Computed values

| formula | symmetry | system | lab value | method | remark | result |
|---|---|---|---|---|---|---|
| Cd4Mg2SSeTe4 | C2 | - | - | MS1 | - | formation energy -0.55 eV atom⁻¹ |
| MgHgSe2 | Pmn21 | - | - | HSE06 | without LO-TO splitting | highest phonon wavenumber at q = 0 (without LO–TO splitting) 261 cm⁻¹ |
| cadmium cyanamide | R-3m | - | - | PBEsol | - | K0 98 GPa |
| O2RbSc | P63/mmc | +2% uniaxial deformation along [1-100] | - | r2SCAN | - | elastic strain energy 3.569 meV atom⁻¹; uniaxial tensile stress (negative in compression) 3.864 GPa |
| ordered RbCl0.25Br0.75 | Pm-3m | - | - | vdW-DF2 | - | lowest zone-centre optic mode frequency (negative when imaginary) 34.39 cm⁻¹ |
| cesium silver bismuth bromide double perovskite | - | at 1 GPa | - | r2SCAN | - | hole effective mass (harmonic mean over directions) 0.364 m_e |
| Al5BiP3Sb | R3m | +3.6% shear, axes [1-100] and [0001] | - | r2SCAN | - | lowest zone-centre optic mode frequency (negative when imaginary) 35.18 cm⁻¹ |
| ordered Mg0.5Hg0.5O | Pmmn | - | - | HSEsol | - | calculated lowest direct bandgap 0.881 eV |
| MgZrF6 | C2/m | - | - | r2SCAN | - | average distance from each atom to its closest neighbor 1.982 Å; β (conventional cell) 125.3 °; average distance from the Zr site to its 6 nearest neighbors 2.012 Å |
| Ag2CoSnTe4 | I-42m | - | - | SevenNet-l3i5 (machine-learned potential) | not the ground state | lowest zone-centre optic mode frequency (negative when imaginary) 25.27 cm⁻¹ |
| ordered Ba0.5Sr0.5LaAu4 | Immm | - | - | BEEF-vdW | - | formation energy -0.80 eV atom⁻¹ |
| I4K2Se | I4/mmm | - | - | r2SCAN+SOC | - | hole effective mass (harmonic mean over directions) 3.618 m_e |
| BBaO3 | P1 | - | - | HSE06 | - | calculated bandgap energy 5.31 eV |
| Al2HfPd | P4/mmm | - | - | SCAN | doubtful: it includes the strain energy of another functional's geometry | formation energy -0.67 eV atom⁻¹ |
| AlLa | Pm-3m | - | - | r2SCAN | - | c44 52.86 GPa; Poisson's ratio (Voigt–Reuss–Hill average) 0.242; polycrystalline longitudinal sound velocity 4.347 km/s; polycrystalline shear wave velocity 2.536 km/s; θD from elastic constants 277.0 K |
| AuPtVW | Pmmm | - | - | HSE06 | - | formation energy 0.01 eV atom⁻¹ |
| BiBr6CsSr | P312 | - | - | r2SCAN+D4 | - | effective mass of electrons 1.13 m_e |
| V2AlC MAX phase | P63/mmc | - | - | MACE-MPA-0 (machine-learned potential) | - | lowest zone-centre optic mode frequency (negative when imaginary) 102.5 cm⁻¹ |
| HfMgPt2Sr | I-4m2 | - | - | r2SCAN | - | mean density of states in a window of roughly ±0.2 eV centred on EF 0.590 states/eV per atom; polarization-averaged intraband plasma energy 3.547 eV; intraband plasma energy for polarisation parallel to the basal plane 3.751 eV; intraband plasma frequency ωp (E ∥ c) 3.100 eV; directionally averaged resistivity–mean free path product 17.84 10⁻¹⁶ Ω m²; bulk resistivity × MFP, basal plane 15.89 10⁻¹⁶ Ω m² |
| AlIn2PSb2 | I-4m2 | - | - | PET-OMAD-S (machine-learned potential) | - | formation energy -0.11 eV atom⁻¹ |
| AsFe3Ni3Sb2 | P-6 | - | - | HSE06 | not the ground state | V/N 15.2 Å3/atom |
| TeV2 | P4/nmm | - | - | r2SCAN+D3(BJ) | - | V/N 17.8 Å3/atom |
| BeMg3SeS3 | Cm | - | - | TASK | - | calculated bandgap energy 4.89 eV |
| LiLu2NbO6 | R3 | - | - | r2SCAN+D3(BJ)-ATM | doubtful | effective mass of electrons 3.14 m_e |
| CoS2Ti | P-31m | - | - | PET-OMat-S (machine-learned potential) | - | formation energy -0.82 eV atom⁻¹ |
| YZnCuSi2 | I-4m2 | - | - | PBEsol | - | bulk resistivity at room temperature 23.7 μΩ·cm |
| BaWAs3 | C2/m | at 1.5 GPa | - | PBEsol | - | lowest zone-centre optic mode frequency (negative when imaginary) 58.28 cm⁻¹ |
| MoW3Se8 | P-6m2 | - | - | LDA | - | lowest zone-centre optic mode frequency (negative when imaginary) 97.19 cm⁻¹ |
| AsBiMg2Rb2 | P4mm | - | - | PET-OMat-S (machine-learned potential) | without LO-TO splitting | highest phonon wavenumber at q = 0 (without LO–TO splitting) 251 cm⁻¹ |
| CuGaHg2S2Se2 | P1 | - | - | r2SCAN+rVV10+SOC | - | formation energy -0.46 eV atom⁻¹ |
| rock-salt CdS | Fm-3m | -0.5% uniaxial strain along [111] | unstrained CdS (Fm-3m): a = 5.464 Å (powder); unstrained CdS (hexagonal, P63mc): density = 4.82 g/cm³ (298 K) | r2SCAN | - | lattice parameter a 5.456 Å; mass density 5.908 g/cm^3; average distance from each atom to its closest neighbor 2.728 Å; minimum first-shell distance around S 2.728 Å; d_max from S to its first coordination shell 2.728 Å; average transverse strain 0.154 % |
| AlCu2Ti | P63/mmc | - | AlCu2Ti (Fm-3m): volume = 13.66 Å³/atom (diffraction) | SevenNet-0 (machine-learned potential) | - | V/N 14.3 Å3/atom |